Calculated properties

[HSE06+D3(BJ)] ScTe3 (Cmcm), free-standing 2D crystal, thickness 1 layer (remark: doubtful: it includes the strain energy of another functional's geometry): enthalpy of formation = -0.77 eV per atom
[DFT-HSE06] chalcopyrite copper gallium telluride, copper-site titanium, 1/8 substitution (remark: doubtful: the moment doesn't fit the electron count, so bands are partly filled on this k-mesh): calculated largest energy gap near the Fermi level = 1.291 eV, calculated highest occupied to lowest unoccupied eigenvalue gap = 0.000 eV, M_tot per cell = 2 μ_B, largest local spin magnetic moment μ_spin = 1.642 μ_B [experiment: CuGaTe2 (I-42d): band gap 1.24 eV (300 K, p-type)]
[DFT (LDA)] Hf2Pt9Sb (P4/mmm), neutral Pt vacancy (site 2 of 4), 24-atom cell: mean density of states in a window of roughly ±0.4 eV centred on EF = 0.423 states/eV per atom
[DFT (LDA)] Cu2GeSe3 (Cc) (remark: doubtful: it includes the strain energy of another functional's geometry): enthalpy of formation = -0.21 eV per atom [experiment: formation enthalpy -173.9 kJ/mol (powder, 298 K, EMF with a solid Cu+ electrolyte)]
[DFT-r2SCAN] Ta2NbGa2 (P4/mbm), (100) slab, t_film = 6.8 Å: E_surf = 2.82 J/m²
[HLE16] Ir2As2TeSe (P21): strong optical absorption onset E_onset at 10 μm⁻¹ = 1.462 eV, optical reflectance for 589 nm light = 53.34 %, n at 589 nm = 5.271, 589 nm extinction coefficient = 2.420, n at 193 nm = 1.644, 193 nm extinction coefficient = 2.089
[DFT-HSE06] Ba2Y2O5 (C2/m), (010) slab, t_film = 6.4 Å: calculated energy band gap = 3.22 eV
[r2SCAN+SOC] SrZnSn2 (P21/m), (010) surface, 9.0 Å film (remark: doubtful): mean density of states in a window of roughly ±0.2 eV centred on EF = 0.308 states/eV per atom